With DFT (r2SCAN), we obtain for HgMg3S2Se2 (Pmm2) a calculated band gap of 1.84 eV.

With M06-SX, we obtain for Rb2AsCl5 (I4mm) a calculated band gap of 4.40 eV.

Measurements on ZrIrGe (Pnma) find a band gap of 0 eV (a metal, no gap). With hybrid DFT (HSE06), we obtain for hexagonal zirconium iridium germanide (ZrIrGe) (P6̄m2) a calculated band gap of 0.00 eV.

With DD-RSH-CAM, we obtain for SrLa2SnO6 (R-3) (-1.5% uniaxial strain along [11-20]) a calculated band gap of 6.70 eV.

Calculations on hexagonal titanium bismuth sulfide (TiBiS₂) (P6̄m2) with AM05+SOC yield a calculated band gap of 0.00 eV.

As measured, unstrained ZnS (2H, P63mc) has a band gap of 3.91 eV (2 K, gap at Gamma). With hybrid DFT (HSE06), we obtain for hexagonal zinc(II) sulfide ([0001]–[112̄0] shear strain: +2.25%) a calculated band gap of 3.28 eV.

As measured, PbO2 (P42/mnm) has an optical gap of 1.7 eV (β). Calculations on plattnerite (lead(IV) oxide) with HSE12s yield a calculated band gap of 0.68 eV.

Calculations on tetragonal Ga₄PAs₂Sb (I4̄) with mTASK yield a calculated band gap of 1.42 eV.

With hybrid DFT (HSE06), we obtain for trigonal barium indium phosphide (BaInP) (P3m1) (with the lattice vectors of SrInP) a calculated band gap of 0.39 eV.

With DFT (LDA), we obtain for tetragonal Ag₂LaGeSi (I4mm) (ε_biax = -1.2% in the (001) plane) a calculated band gap of 0.00 eV.

Calculations on monoclinic strontium magnesium tin nitride (SrMg₃SnN₄) (Cm) (ε_biax = +2.25% in the (001) plane) with GW (G₀W₀@HSE06) yield a calculated band gap of 2.42 eV.

In experiments on BaSnO3 (perovskite, Pm-3m), the band gap is 3.1 eV. With DFT (r2SCAN), we obtain for orthorhombic BaSnO₃ (barium tin oxide) (Cmcm) a calculated band gap of 2.84 eV.

Calculations on rhombohedral cesium indium bismuth iodide (Cs₂InBiI₆) (R3̄) with revM06 yield a calculated band gap of 2.46 eV.

Calculations on rhombohedral ordered HgSe₀.₄Te₀.₆ (R3m) (with the lattice vectors of Cd₅Se₂Te₃) with HSE12s+SOC yield a calculated band gap of 0.00 eV.

With SOGGA, we obtain for rhombohedral vanadium niobium molybdenum phosphide (VNbMoP₃) (R3) a calculated band gap of 0.00 eV.

Calculations on orthorhombic AlInSbBi (Pmm2) with hybrid DFT (HSE06) yield a calculated band gap of 0.19 eV.

With r2SCAN0, we obtain for monoclinic HgCu₂GeSSe₃ (Cm) (under 2 GPa pressure) a calculated band gap of 1.64 eV.

Calculations on NaTe (Pbam) with PBEsol+D4+SOC (remark: doubtful: the gap is so narrow that the bands may be crossed or inverted) yield a calculated band gap of 0.05 eV.

With r2SCAN+SOC, we obtain for cubic SrZrF₆ (strontium hexafluorozirconate) (Fm3̄m) a calculated band gap of 7.76 eV.

With HSE06+D3(BJ), we obtain for uzonite (tetraarsenic pentasulfide) a calculated band gap of 2.38 eV.

With M11, we obtain for GeSi5 (P3m1) (at 1 GPa) a calculated band gap of 5.06 eV.

In experiments on Ga0.2Al0.8Sb (alloy, F-43m), the band gap is 1.49 eV (300 K, cast ingot, p-type 8.6e17 to 2.8e18 cm-3, optical). Calculations on monoclinic ordered Ga₀.₂Al₀.₈Sb (Cm) with hybrid DFT (HSE06) yield a calculated band gap of 1.59 eV.

With DFT-PBEsol, we obtain for ThCr2Si2-type Ir₂GdSi₂ (+2% equibiaxial strain in (001), other strain components zero) a calculated band gap of 0.00 eV.

Calculations on orthorhombic cesium magnesium copper selenide (CsMgCuSe₂) (Cmme) with DD-r2SCANH yield a calculated band gap of 4.05 eV.

Calculations on tetragonal strontium lead oxide (Sr₃PbO₄) (I4mm) with DFT (LDA) yield a calculated band gap of 2.04 eV.

With rVV10, we obtain for tetragonal VPO₅ (vanadium oxyphosphate) (P4/nmm) a calculated band gap of 1.29 eV.

With DFT (r2SCAN), we obtain for SrGe4Se5 (Immm) a calculated band gap of 0.70 eV.

Calculations on SrCaOTe (P63mc) with HISS yield a calculated band gap of 2.55 eV.

With hybrid DFT (HSE06), we obtain for orthorhombic intermetallic SrCuNiZn₂ (Cmcm) (with the lattice vectors of SrNiAuZn₂) a calculated band gap of 0.00 eV.

Calculations on tetragonal beryllium cadmium telluride (Be₄CdTe₅) (I4̄m2) (+0.8% axial strain in the [001] direction) with r2SCAN+rVV10 yield a calculated band gap of 2.11 eV.

With hybrid DFT (HSE06), we obtain for WNb2Al9 (Fmmm) a calculated band gap of 0.00 eV.

As measured, unstrained AlN (zinc blende, F-43m) has a band gap of 5.34 eV (indirect). Calculations on 3C-aluminum nitride (+1.5% strain along the [111] axis, no transverse cell relaxation) with GW (G₀W₀@HSE06) yield a calculated band gap of 5.28 eV.